Simulation summary

According to PBEsol, AlBN2(11-20) (P3m1) (5.7 Å thick film) has a γ_surf of 0.81 J m-2. According to optB88-vdW, Ga2Al2Se3S (P3m1) (remark: doubtful: it includes the strain energy of another functional's geometry) has an E_form of -0.76 eV per atom. According to LDA, a sheet of CrSBr (Pmmn) (2 layers) has a maximum site-projected spin moment of 3.018 Bohr magnetons. At the PBE level, a (11-20) slab of strontium copper phosphide SrCuP (P6_3/mmc) (8.3 Å thick film) shows a valence band maximum below the vacuum level of 3.29 eV. At the SevenNet-l3i5+D3(BJ) (machine-learned potential) level, ordered Mg0.5Zn0.5Se (R3m) shows a V/N of 24.3 A^3/atom. At the PBEsol level, the hafnium niobium nitride HfNbN2 (C2/m) shows a calculated bandgap energy of 0.00 eV. At the HSE06@PBE level, the (100) surface of Mg3H2Cl4 (I4/mmm) (3.6 Å film) shows a calculated minimum direct band gap of 5.438 eV. At the PBE+D3(BJ) level, a sheet of Sb2SSeTe (R3m) (1 layer) shows a cleavage energy Ecl of 0.46 J m-2. According to LDA, a (100) slab of TiMo intermetallic (Cmmm) (11.1 Å thick film) has an E_vac − EF of 3.93 eV. According to LAK, AlScLuYO6 (R3) (remark: doubtful: it includes the strain energy of another functional's geometry) has an E_form of -3.64 eV per atom. At the PBE level, a neutral nickel vacancy defect in beta′-AlNi2Ti (32-atom supercell) shows an average nearest-neighbor outward relaxation at the defect site of -0.046 Å and a maximum host-atom displacement of 0.087 Å. According to PBEsol, ordered Sn0.25Ge0.75(001) (C2/m) (H-terminated 14.3 Å slab) has an EA of 4.20 eV. According to PW91, SnNiZr half-Heusler has a V/N of 19.4 A^3/atom. Experimentally, it has a volume of 19.04 Å³/atom (diffraction). According to LDA, a tin-for-titanium substitution in titanium selenide TiSe (Pnma) (25% Sn substitution) has a DOS within ~0.4 eV of EF of 0.681 states/eV per atom. At the PBEsol level, Mo3AlC2 (P63/mmc) shows a DOS within ~0.4 eV of EF of 0.714 states/eV per atom, a Voigt–Reuss–Hill shear modulus of 115.5 GPa, a Young's modulus (Voigt–Reuss–Hill average) of 297.4 GPa, a c11 of 382.6 GPa, a c12 of 155.0 GPa and a c13 of 160.2 GPa. At the RPBE+D3(BJ) level, a nanosheet of Sb2SeTe2 (R3m) (1 ML) (remark: doubtful) shows a valence band maximum below the vacuum level of 4.84 eV. At the MACE-MPA-0 (machine-learned potential) level, Lu4O3S3 (Pm) shows a Voigt–Reuss–Hill shear modulus of 30.13 GPa, a Young's modulus (Voigt–Reuss–Hill average) of 77.34 GPa, a largest normal-mode wavenumber at the simulation cell's Brillouin-zone center of 529.0 cm-1, a Poisson's ratio (Voigt–Reuss–Hill average) of 0.283, an aggregate compressional wave velocity VP of 3.622 km/s and a S-wave velocity of the polycrystalline material of 1.991 km/s. At the PET-MAD-S 1.6 (machine-learned potential) level, the titanium silicide TiSi (Cmmm) shows a V/N of 14.5 A^3/atom. At the PBE level, the lithium strontium lead nitride Li4Sr3PbN4 (I-42m) shows a calculated density of 4.251 g/cm^3, a mean distance to the closest neighbouring atom of 2.183 Å, an a-axis length of 5.525 Å, a cell parameter along the c axis of 14.18 Å, a mean nearest-neighbour (NN) distance of strontium for a coordination number of 4 of 2.620 Å and a mean nearest-neighbour (NN) distance of lead for a coordination number of 4 of 2.691 Å. According to PBEsol, Pd (Fm-3m) has a V/N of 14.5 A^3/atom. Measurements on it find a volume of 14.75 Å³/atom (diffraction). According to PW91, ZrSiO4 (F-43m) has a calculated bandgap energy of 4.94 eV. When ZrSiO4 (phase not stated) is measured, the band gap is 6.5 eV. According to SevenNet-0 (machine-learned potential), MnFeCo intermetallic (P3m1) has an E_form of -0.06 eV per atom. At the SevenNet-0 (machine-learned potential) level, a sulfur-for-arsenic substitution in In3P2As (I-4m2) (1/5 substitution) shows a substitution energy of -0.55 eV. At the PBEsol level, a (0001) slab of Cu3Sn intermetallic (P6_3/mmc) (4.2 Å thick film) (remark: doubtful: the k-mesh, or the interpolation on it, may be too coarse) shows an E_vac − EF of 4.53 eV.